Calculated properties

BaCuZnP2 in I-4m2 (wavelength: 633, thickness: 10) was studied in PBEsol, for the best-conducting or the mean polarisation, where its energy of the lowest plasmon for the best-conducting or the mean polarisation equals 12.40 eV.
Within DFT-r2SCAN, ScRhAl5 in P4/mmm is found to have a phonon-limited resistivity at 300 K of 12.2 μΩ cm.
SrPt3Be2 in P6/mmm was studied in DFT-r2SCAN, where its resistivity at 300 K of a square wire 8 nm wide in r2SCAN equals 6.8 μΩ cm.
YScSb2 in P4/mmm was studied in DFT-r2SCAN, where its net moment equals 0.00 μB/atom.
Cs2MgBr4 in Fd-3m was studied in DFT-r2SCAN, where its highest vibration at Γ, without the longitudinal shift equals 281 cm⁻¹, its frequency of the strongest Raman line equals 58 cm⁻¹, its scattering efficiency of the strongest Raman line above 50 cm⁻¹ equals 66.4 10⁻⁹ per cm and steradian, its scattering efficiency of all the Raman lines above 50 cm⁻¹, longitudinal ones aside equals 89.2 10⁻⁹ per cm and steradian and its share of the strongest Raman line in the spectrum's area equals 74 %.
CsCaCoH6 in F-43m was studied in DFT-r2SCAN (remark: without LO-TO splitting), where its top optical phonon equals 1773 cm-1.
ThTcBN in P4/nmm was studied in DFT-r2SCAN, where its theoretical band gap equals 0.00 eV.
Within r²SCAN+rVV10, Ba2Ir in Fm-3m is found to have a density of 7.68 g/cm³, a cohesive energy of 4.19 eV/atom and a states at Fermi level of 0.75 per eV per atom.
Within DFT-r2SCAN, Re2BeAlSi2 in P4mm is found to have a states at Fermi level of 0.57 per eV per atom.
TiNbB4 in P6/mmm was studied in DFT-r2SCAN, where its resistivity at 300 K of a square wire 8 nm wide in r2SCAN equals 16.3 μΩ cm.
Tl2(OH)Br in P21/m was studied in r²SCAN+rVV10, where its energy of formation equals -0.90 eV/atom.
Within DFT-PBEsol, Ti2InC in P63/mmc is found to have a phonon-limited resistivity at 300 K along the best direction of 8.40 μΩ cm, a ratio of the highest to the lowest resistivity by direction of 4.61, a phonon-limited resistivity at 77 K by Ziman's formula of 1.01 μΩ cm, a rise of the phonon-limited resistivity with temperature at 300 K of 0.43 % per K, a Drude lifetime of the electrons at 300 K of 34.2 fs and a plasma energy in PBEsol of 3.55 eV.
Experiment gives TeO2 (alpha, tetragonal paratellurite, P41212) an electronic permittivity of 5.38 (single crystal, along c, 300 K, FT-IR reflectance). tellurium(IV) oxide in P2_1 was studied in DFT-r2SCAN, where its electronic permittivity equals 4.58.
KLiO in Cmce (temperature: 300) was studied in Boltzmann equation in PET-MAD, on a structure that the potential relaxed and DFT didn't, where its mean lattice thermal conductivity at 300 K by the Boltzmann equation in a learned potential equals 1.82 W/(m K), its lattice thermal conductivity in its best direction at 300 K by the Boltzmann equation in a learned potential equals 2.31 W/(m K), its lattice thermal conductivity in its worst direction at 300 K by the Boltzmann equation in a learned potential equals 0.94 W/(m K), its ratio of the best direction's lattice thermal conductivity to the worst's at 300 K by the Boltzmann equation in a learned potential equals 2.47, its mean lattice thermal conductivity with one isotope of each element at 300 K by the Boltzmann equation in a learned potential equals 1.87 W/(m K) and its mean width of the phonons, as a share of their frequency, at 300 K by the Boltzmann equation in a learned potential equals 8.0 %.
Within DFT-r2SCAN, Ni6SiSb in P4/mmm is found to have an energy of formation of -0.25 eV/atom.
Within DFT-r2SCAN, ScNi2Ga in Fm-3m is found to have a density of 7.18 g/cm³, an energy above competing phases of 17 meV/atom, a cohesive energy of 4.60 eV/atom and a states at Fermi level of 0.57 per eV per atom.
LiSbS2 in P4_12_12 was studied in r²SCAN+rVV10, averaged at 300 K, where its mean hole mass equals 0.16 mₑ.
Within r²SCAN+rVV10, thallous arsenate in Imm2 is found to have an energy of formation of -1.17 eV/atom.
Tc4O11F6 in P-1 was studied in r²SCAN+rVV10 with independent particles and HSE06's gap, where its electronic permittivity by independent particles equals 4.71, its Abbe number equals 13.3, its spread of the onset of absorption between polarisations equals 0.27 eV, its limiting solar efficiency of a film 500 nm thick equals 1.4 % and its absorption coefficient at 589 nm equals 0.00 per μm.
lanthanum diarsenide in Cc was studied in DD-r²SCANH with spin-orbit coupling, where its excess of the least direct gap over the band gap by DD-r2SCANH equals 0.25 eV.
Within r²SCAN+rVV10, cesium hexachlorohafnate in P-3m1 is found to have an energy of formation of -2.41 eV/atom.
niobium subnitride in P6_3/mmc was studied in DFT-r2SCAN, where its volume equals 13.6 Å³/atom.
Zr2AlN in P63/mmc was studied in r²SCAN+rVV10, where its density equals 5.69 g/cm³, its energy above competing phases equals 56 meV/atom, its cohesive energy equals 6.35 eV/atom and its states at Fermi level equals 0.37 per eV per atom.
ZrTcAs in P-62m was studied in DFT-r2SCAN, where its volume equals 16.6 Å³/atom.